Within MACE-MPA-0 (machine-learned potential), monoclinic WMoN2 (space group Cc) (remark: doubtful) is found to have a bulk elastic modulus of 449 GPa. In experiments on Ag (Fm-3m), the bulk modulus is 104 GPa (single crystal, 300 K, ultrasonic pulse-echo). cubic silver (space group Fm-3m) was studied in optB88-vdW, where its bulk elastic modulus equals 98 GPa. AuMn (space group Pm-3m) was studied in SevenNet-l3i5 (machine-learned potential) (remark: not the ground state), where its bulk elastic modulus equals 136 GPa. Within r²SCAN, trigonal HgBe3S3Se (space group P3m1) is found to have a bulk elastic modulus of 79 GPa. Sc3MoN (space group Pm-3m) was studied in PET-OMat-S (machine-learned potential), where its bulk elastic modulus equals 113 GPa. Ag3Cu3N2 (space group P-4m2) was studied in PBE, where its bulk elastic modulus equals 89 GPa. orthorhombic Ti4InAl3 (space group Cmmm) was studied in PET-OMAD-S (machine-learned potential), where its bulk elastic modulus equals 109 GPa. Within PET-MAD-S 1.6 (machine-learned potential), LaGaAlSb3 (space group P3m1) is found to have a bulk elastic modulus of 41 GPa. Within PET-OMat-S (machine-learned potential), tetragonal Ti2AlCu (space group P4mm) is found to have a bulk elastic modulus of 115 GPa. trigonal InGa2Al3P6 (space group P31m) was studied in MACE-MPA-0 (machine-learned potential), where its bulk elastic modulus equals 86 GPa. Within PET-OMat-S (machine-learned potential), orthorhombic NiAg3 (space group Cmmm) is found to have a bulk elastic modulus of 108 GPa. Within PET-MAD-S 1.6+D3(BJ) (machine-learned potential), tetragonal BaZnPF (space group P4/nmm) is found to have a bulk elastic modulus of 59 GPa. Within SevenNet-l3i5 (machine-learned potential), orthorhombic MnCoPtNi (space group Pmmm) is found to have a bulk elastic modulus of 155 GPa. cubic Mg3ZnO4 (space group Pm-3m) was studied in PBE, where its bulk elastic modulus equals 162 GPa. In experiments on AlP (F-43m), the bulk modulus is 95 GPa. hexagonal aluminum phosphide (space group P-6m2) was studied in PBEsol, where its bulk elastic modulus equals 95 GPa. Within Stillinger-Weber (force field), trigonal Zn2HgS2Se (space group P3m1) is found to have a bulk elastic modulus of 77 GPa. rhombohedral CdZn4S5 (space group R3m) was studied in SevenNet-l3i5+D3(BJ) (machine-learned potential), where its bulk elastic modulus equals 73 GPa. rhombohedral MgCdSe2 (space group R-3m) (constrained to the MgZnSe2 lattice) was studied in PET-MAD-S 1.6 (machine-learned potential), where its bulk elastic modulus equals 99 GPa. As measured, SnS2 (berndtite, P-3m1) has a bulk modulus of 29 GPa (single crystal, linear P-V fit to 5 GPa, static compression). cubic tin disulfide (space group Fd-3m) was studied in PET-OMAD-S+D3(BJ) (machine-learned potential), where its bulk elastic modulus equals 46 GPa. Measurements on BiSbSe2Te (alloy, R-3m) find a bulk modulus of 46.5 GPa (high-pressure X-ray diffraction). Within PBE+D3(BJ), BiSbSe2Te (space group R3m) is found to have a bulk elastic modulus of 40 GPa. Experiment gives InN (P63mc) a bulk modulus of 125.5 GPa (powder, x-ray diffraction in a diamond-anvil cell). wurtzite indium nitride was studied in GFN1-xTB (tight binding), where its bulk elastic modulus equals 77 GPa. hexagonal MgZnPF (space group P-6m2) was studied in PBE+D3, where its bulk elastic modulus equals 77 GPa. Within PET-OMat-S (machine-learned potential), orthorhombic TaMnB2 (space group Amm2) is found to have a bulk elastic modulus of 248 GPa. MgHf2O5 (space group Cmcm) was studied in SevenNet-0 (machine-learned potential), where its bulk elastic modulus equals 141 GPa.